{"compound": "Ba2Sb2S5", "space_group": "P21/c", "method": "DFT-PBEsol", "remark": "without LO-TO splitting", "top zone-centre optical mode [cm⁻¹]": 351}
{"compound": "XA-type AlFeMn2", "system": "keeping the Mn2FeGa lattice", "method": "DFT-r2SCAN", "computed energy band gap [eV]": 0.00}
{"compound": "Nb-W-Mo compound Nb2W3Mo4", "space_group": "P-3m1", "method": "N12", "volume [Å^3/atom]": 16.0}
{"compound": "In-Cu-Sn compound InCuSn", "space_group": "F-43m", "method": "HSEsol", "bulk elastic modulus [GPa]": 73}
{"compound": "ZnSnSe (zinc tin selenide)", "space_group": "P3m1", "system": "keeping the HgSnSe lattice", "method": "DFT-r2SCAN", "density of states within about 0.2 eV of the Fermi energy [states/eV per atom]": 0.203}
{"compound": "KCaAs (potassium calcium arsenide)", "space_group": "P4/nmm", "method": "DD-RSH-CAM", "computed smallest valence-to-conduction band gap at the same k-point [eV]": 2.517}
{"compound": "Se2SnTe2Zn2", "space_group": "P2", "method": "DFT-PBEsol", "bulk elastic modulus [GPa]": 38}
{"compound": "Cu2FeS4Si", "space_group": "I-42m", "method": "SevenNet-l3i5 (machine-learned potential)", "remark": "not the ground state; without LO-TO splitting", "top zone-centre optical mode [cm⁻¹]": 462}
{"compound": "SrPtP (strontium platinum phosphide)", "space_group": "P-6m2", "method": "AM05", "density of states within about 0.2 eV of the Fermi energy [states/eV per atom]": 0.416, "Fermi-surface average of vF [10⁵ m/s]": 6.693}
{"compound": "Pb3STeSe", "space_group": "C2/m", "method": "r²SCAN+rVV10", "computed energy band gap [eV]": 0.72}
{"compound": "TaWMoP3", "space_group": "Cm", "method": "MS-PBEl", "density of states within about 0.2 eV of the Fermi energy [states/eV per atom]": 0.482}
{"compound": "WN2 (tungsten nitride)", "space_group": "P6422", "measured": "WN2 (R-3m): volume 13.18 Å³/atom (diffraction)", "method": "BEEF-vdW", "volume [Å^3/atom]": 21.3}
{"compound": "Rb2Ba2BiSb (rubidium barium bismuth antimonide)", "space_group": "P-4m2", "method": "PET-MAD-S 1.6 (machine-learned potential)", "remark": "without LO-TO splitting", "top zone-centre optical mode [cm⁻¹]": 118}
{"compound": "CrNi4", "space_group": "I4/m", "method": "MACE-MPA-0 (machine-learned potential)", "volume [Å^3/atom]": 11.1}
{"compound": "AsBaHZn", "space_group": "P3m1", "method": "DFT-r2SCAN", "volume [Å^3/atom]": 20.6}
{"compound": "ZrTaAu", "space_group": "P4/nmm", "method": "rVV10", "density of states within about 0.4 eV of the Fermi energy [states/eV per atom]": 0.830}
{"compound": "TiZrGe2Si2", "space_group": "F222", "method": "PET-MAD-S 1.6 (machine-learned potential)", "remark": "without LO-TO splitting", "top zone-centre optical mode [cm⁻¹]": 372}
{"compound": "Sc3CoIn2", "space_group": "P4/mmm", "method": "DFT-PBEsol", "elastic stiffness c13 [GPa]": 78.46, "elastic stiffness c33 [GPa]": 102.8, "elastic stiffness c44 [GPa]": 61.45, "maximum atom-resolved spin moment [Bohr magnetons]": 0.837, "Poisson's ratio (Voigt–Reuss–Hill average)": 0.300, "aggregate compressional wave velocity VP [km/s]": 4.776}
{"compound": "Ta-Nb-W compound TaNbW6", "space_group": "P4/mmm", "method": "DFT-PBEsol", "density of states within about 0.2 eV of the Fermi energy [states/eV per atom]": 0.374, "Hill-averaged shear modulus GH [GPa]": 129.1, "E_VRH [GPa]": 337.6, "elastic stiffness c11 [GPa]": 456.2, "elastic stiffness c12 [GPa]": 222.4, "elastic stiffness c13 [GPa]": 195.6}
{"compound": "Mg2Nb2O7 (magnesium niobium oxide)", "space_group": "C2/m", "method": "DFT (LDA)", "volume [Å^3/atom]": 13.2}
{"compound": "ZrMnCoGe (zirconium manganese cobalt germanide)", "space_group": "F-43m", "system": "+3% (001) biaxial strain, out-of-plane dimension fixed", "method": "DFT-r2SCAN", "computed smallest valence-to-conduction band gap at the same k-point [eV]": 0.385}
{"compound": "Ru-Co compound Ru2Co", "space_group": "P-62m", "method": "DFT-HSE06", "computed energy band gap [eV]": 0.00}
{"compound": "As2Ga5P2Sb", "space_group": "I-4m2", "method": "DFT-PBEsol", "polycrystalline transverse sound velocity [km/s]": 2.935, "θD from elastic constants [K]": 342.6}
{"compound": "HgMn3SeTe3", "space_group": "P3m1", "system": "keeping the HgZn3SeTe3 lattice", "method": "DFT-HSE06", "computed energy band gap [eV]": 1.04}
{"compound": "Ru5PdSi4 (ruthenium palladium silicide)", "space_group": "P4/mmm", "system": "keeping the Ru5GeSi4 lattice", "method": "DFT-HSE06", "computed energy band gap [eV]": 0.00}
{"compound": "MgCdZn3S5 (magnesium cadmium zinc sulfide)", "space_group": "R3m", "method": "DFT-PBEsol", "ΔHf [eV atom⁻¹]": -0.89}
{"compound": "NbO", "space_group": "Pm-3m", "system": "+3% biaxial strain in the (110) plane, other dimensions held", "method": "DFT-HSE06", "density of states within about 0.2 eV of the Fermi energy [states/eV per atom]": 0.231, "strain energy per atom [meV/atom]": 40.99, "average in-plane stress (σxx + σyy)/2 (tensile > 0) [GPa]": 16.73}
{"compound": "Zn2Hg3Te5 (zinc mercury telluride)", "space_group": "I-4m2", "method": "DFT-PBEsol", "lowest optical phonon frequency at Γ (imaginary shown as negative) [cm⁻¹]": 20.11}
{"compound": "Ga7N3P2Sb2", "space_group": "R3m", "method": "DFT (LDA)", "density of states within about 0.4 eV of the Fermi energy [states/eV per atom]": 0.194}
{"compound": "Mg4O5S3", "space_group": "R3", "method": "BLYP", "volume [Å^3/atom]": 13.4}
{"compound": "CsFH", "space_group": "C2/m", "system": "[100] axis strained uniaxially by +0.75%", "method": "DFT-PBEsol", "remark": "without LO-TO splitting", "top zone-centre optical mode [cm⁻¹]": 4004}
{"compound": "Rb2KTcO4", "space_group": "I-4", "method": "r²SCAN+D3(BJ)-ATM", "volume [Å^3/atom]": 19.7}